Compound, Space group, System, Functional, Remark, Result, experiment
cobalt gallium germanide CoGaGe, "F-43m, no. 216", "(1 1 0) slab, slab thickness = 5.9 Å", BEEF-vdW, doubtful: it includes the strain energy of another functional's geometry, surface energy 1.11 J/m², -
VNiGa intermetallic, "I4mm, no. 107", "neutral Ni-site vacancy (v_Ni), 27-atom supercell", HSEsol, -, density of states within about 0.4 eV of the Fermi level 0.462 states/eV per atom, -
ReGa3 intermetallic, "P42/mnm, no. 136", "(1 0 0) slab, slab thickness = 9.7 Å", BEEF-vdW, -, work function 4.49 eV, -
Ga, -, "(010) film, about 12 Å thick, with Al for the outermost Ga", PBEsol, doubtful, height between the outermost atoms 10.06 Å, -
Ta4Ga2C, Pbam, "(100) surface, 7.2 Å film", HSE06, -, work function 4.37 eV, -
Tl2ZrBr6, C2/m, -, HSE06, -, calculated widest gap near the Fermi level 3.564 eV; calculated gap between filled and empty levels 3.564 eV, -
ordered MoAs0.25P0.75, "Pm, no. 6", -, r2SCAN, -, bulk modulus 194 GPa, -
magnesium hafnium oxide MgHf2O5, "Cmc21, no. 36", "neutral Hf antisite on the Mg site (Hf_Mg), 32-atom supercell", HSE06, -, mean outward shift of the defect site's first shell of neighbours -0.055 Å; largest shift of a host atom 1.007 Å, -
tantalum tungsten germanide Ta2WGe6, "C222, no. 21", -, r2SCAN+rVV10, -, density of states within about 0.4 eV of the Fermi level 0.292 states/eV per atom, -
MgPtIn, -, "(100) film, about 14 Å thick, with Sn for the outermost In", BEEF-vdW, -, density of states within about 0.2 eV of the Fermi level 0.396 states/eV per atom, -
Mg2SiO4, I-42d, "N substituting for O, 1 in 24", AM05, -, net spin moment of the cell 0.999 μB; largest spin moment on one atom 0.530 μB, -
ordered GaTe0.5Se0.5, "P63mc, no. 186", "nanosheet, 2 layers thick", r2SCAN+D3(BJ), -, calculated band gap 1.37 eV, "GaTe0.5Se0.5 (alloy, monoclinic, C2/m): band gap 1.8 eV (nanostructure, photoluminescence)"
LiMnPO4, "Cmcm, no. 63", "substitutional Al impurity at the Mn site (Al_Mn), 1 out of 4", HSE06, not the ground state, calculated widest gap near the Fermi level 2.663 eV; calculated gap between filled and empty levels 0.284 eV; net spin moment of the cell 14 μB; largest spin moment on one atom 4.415 μB, -
ordered AlP0.4As0.2Sb0.4, "Imm2, no. 44", "(1 0 0) slab, slab thickness = 4.1 Å", HSE06, -, calculated smallest direct gap 2.584 eV, -
Sn6Te3Se2, "C2/m, no. 12", -, HSE06, -, calculated band gap 0.00 eV, -
RbKSn2Bi2, P3m1, "Te substituting for Bi (site 2 of 2), 1 in 8", rev-vdW-DF2, doubtful: it includes the strain energy of another functional's geometry, substitution energy -0.32 eV, -